Crystal  Space group  Case  Method  Result  experimental value
ZnGeN2  R-3m  -  GGA-PBEsol  average volume per atom 9.5 A^3/atom  ZnGeN2 (Pna21): volume 11.40 Å³/atom (diffraction)
KScZr₂O₆  Amm2, no. 38  -  r²SCAN  electron effective mass m* 1.73 m_0  -
Zn₄S₂SeTe  P3m1, no. 156  -  GGA-PBEsol  E_form -0.63 eV atom⁻¹  -
GaAlAs2  P-4m2  -3% biaxial strain in the (001) plane  GGA-PBEsol  lowest optical phonon frequency at Γ (imaginary shown as negative) 66.01 cm⁻¹  -
rock-salt sodium fluoride  -  -2% (001) biaxial strain  r²SCAN  average volume per atom 11.6 A^3/atom  unstrained NaF (Fm-3m): volume 12.49 Å³/atom (341 K, diffraction)
YScN2  Fd-3m  -  PET-OMat-S (machine-learned potential)  transverse acoustic velocity vT in polycrystalline form 4.975 km/s; θD from the mean sound velocity 693.4 K  -
layered hexagonal aluminum nitride  -  -  GW (G0W0 from PBE)  calculated bandgap 4.77 eV  AlN (hexagonal): band gap 6.2 eV (300 K, direct)
osbornite (titanium nitride)  -  uniaxially strained by -2% along [001]  PW91  average volume per atom 9.5 A^3/atom  unstrained TiN (Fm-3m): volume 9.49 Å³/atom (diffraction)
alpha-germanium telluride  -  -1% (0001) biaxial strain  DFT-LDA  calculated smallest direct gap 0.433 eV  -
MnNiP  P6̄2m, no. 189  -  DFT-LDA  net magnetization 0.72 μB per atom  -
SnGeSi₆  P4̄2m, no. 111  -  GFN1-xTB (tight binding)  lowest optical phonon frequency at Γ (imaginary shown as negative) 61.84 cm⁻¹  -
WCrGe₂Si₂  Amm2, no. 38  -  GGA-PBEsol  calculated bandgap 0.00 eV  -